First-principles data

## Co2Sn3Pb (No. 42)
HISS+SOC results
electronic density of states near the Fermi level (within about 0.2 eV): 0.302 states/eV per atom

## MgZnHg2O4 (P-1)
HSE06 hybrid DFT results
Γ-point frequency of the computational cell's topmost phonon branch: 653.3 1/cm
mixing energy relative to MgHgO2 and ZnHgO2 in the C2/c structure: -0.745 meV/atom

## BaS2 (No. 71)
DFT (PBEsol) results
calculated band gap: 0.76 eV
experiment: BaS2 (C2/c): band gap = 2.72 eV (nanostructure, diffuse reflectance)

## ordered Mg0.25Zn0.75S0.75Se0.25 (No. 38)
SCAN results
calculated lowest direct bandgap: 2.437 eV

## ordered Zr0.5Ti0.5GeSi (No. 12)
PET-OMAD-S (machine-learned potential) results
ΔHf: -0.41 eV/atom

## CaRhSi (No. 129)
BLYP results
remark: without LO-TO splitting
ω_max(Γ): 314 1/cm

## CaAs3 (C2/m)
HSE06 hybrid DFT results
ΔHf: -0.64 eV/atom

## HfSn2O6 (No. 162)
HSE06 hybrid DFT results
calculated band gap: 4.78 eV

## Pd2CuIn (P4/mmm)
HSE06 hybrid DFT results
ΔHf: -0.57 eV/atom

## Rb2MnGeS4 (No. 121)
r2SCAN+rVV10 results
me*: 0.74 m_0

## V2TaC2 (No. 15)
MACE-MPA-0 (machine-learned potential) results
ΔHf: -0.57 eV/atom

## ordered BeSn0.5Si0.5As2 (No. 82), under biaxial strain of +1.6% in the (110) plane, other dimensions fixed
r2SCAN meta-GGA results
lowest Γ-point phonon frequency excluding acoustic modes (imaginary reported as negative): 102.3 1/cm